| crystal | symmetry | case | theory | remark | theoretical smallest direct gap [eV] | measured |
|---|---|---|---|---|---|---|
| LaAlO3 | Imma | - | HSE06@PBE | - | 5.526 | LaAlO3 (R-3c): band gap = 5.6 eV (single crystal, optical measurement) |
| tetragonal perovskite PTO | - | on the lattice of BaTiO3 | GW (G0W0@PBE) | - | 3.827 | - |
| SnWO5 | Pm | +0.8% biaxial strain in the (001) plane | HSE06 hybrid DFT | - | 2.318 | - |
| Cd3ZnSSe3 | Pm | on the lattice of Mn3ZnSSe3 | AM05 | - | 0.889 | - |
| AgAuS | Fddd | +2.4% biaxial strain in the (001) plane | GGA-PBEsol | doubtful: the gap is so narrow that the bands may be crossed or inverted | 0.751 | - |
| Pb3Mg3S2Se4 | P4mm | - | GGA-PBEsol | - | 0.977 | - |
| InGa5N6 | P3m1 | +3% biaxial strain in the (0001) plane | GGA-PBEsol | - | 0.795 | - |
| HfGeSi2O8 | Pmm2 | - | r2SCAN+rVV10 | - | 3.928 | - |
| MgCd2HgTe4 | Cm | +2.4% uniaxial strain along [001] | GGA-PBEsol | - | 0.629 | - |
| Na2LiS3 | Amm2 | - | PBEsol+D3(BJ) | - | 1.561 | - |
| Pb2HfSnO6 | Fm-3m | on the lattice of Pb2TiSnO6 | GGA-PBE | - | 2.657 | - |
| MgCd2ZnTe4 | Pm | - | PBE0@PBE | - | 2.461 | - |